* La₂TiY [Pmmm, no. 47]: rev-vdW-DF2 computed band gap 0.00 eV
* Cu₂NiSr [R3̄m, no. 166]: optB86b-vdW computed band gap 0.00 eV
* orthorhombic ruthenium diboride, +1% biaxial strain in the (010) plane: TPSS computed band gap 0.00 eV; vs lab value: unstrained RuB2 (Pmmn): band gap 0 eV (a metal, no gap)
* Ag₂CuSi [P4/mmm, no. 123]: HSE06 hybrid DFT computed band gap 0.00 eV
* InLa₇ [Fm3̄m, no. 225], +4.5% uniaxial strain along [110]: r2SCAN meta-GGA computed band gap 0.00 eV
* CuMgScSn [F4̄3m, no. 216], on the lattice of MgScPdSn: HSE06 hybrid DFT computed band gap 0.00 eV
* rock salt lead selenide: N12 computed band gap 0.39 eV; vs lab value: band gap 0.27 eV (halite)
* Cl₂Cs₂F₄S [I4/m, no. 87]: DFT (PBEsol) computed band gap 2.29 eV
* CuAg [P6/mmm], on the lattice of CuIn: WC computed band gap 0.00 eV
* CuGaSSe [I2₁2₁2₁, no. 24], on the lattice of CuInSSe: HSE06 hybrid DFT computed band gap 1.22 eV; vs lab value: unstrained CuGaSSe (I-42d): band gap 2.08 eV (experimental value quoted from Samanta)
* Be₃SeTe₃Zn [R3m, no. 160]: r2SCAN meta-GGA computed band gap 1.90 eV
* Nb5Ga [P2/m], +1.5% uniaxial strain along [100]: HISS computed band gap 0.00 eV